NiSi2 (Fm-3m) (+2.4% uniaxial strain along [001], other dimensions held) was studied in RPBE, where its theoretical band gap equals 0.00 eV. AgSbOTe (No. 156) (at 4 GPa) was studied in revPBE+D3(BJ), where its theoretical band gap equals 0.00 eV. When unstrained LiNbO3 (R3c) is measured, the volume is 10.62 Å³/atom (300 K, diffraction). Within PET-MAD-S 1.6 (machine-learned potential), ferroelectric lithium niobate (No. 161) (-3% biaxial strain parallel to (0001)) is found to have a volume of 10.1 Å³ per atom. RuPtNi2Si4 (No. 6) was studied in LDA, where its density of states within about 0.2 eV of the Fermi level equals 0.357 states/eV per atom. Within GGA-PBE, Ti4Cr2AlSn4 (No. 71) is found to have a volume of 18.6 Å³ per atom. Ge2Si (Pmn21) was studied in rev-vdW-DF2, where its theoretical band gap equals 0.49 eV. Within GGA-PBEsol, NbP (P63/mmc) is found to have a volume of 18.9 Å³ per atom. In2AlSbAs2 (No. 156) (+1.6% biaxial strain parallel to (0001)) was studied in GGA-PBEsol, where its volume equals 29.0 Å³ per atom.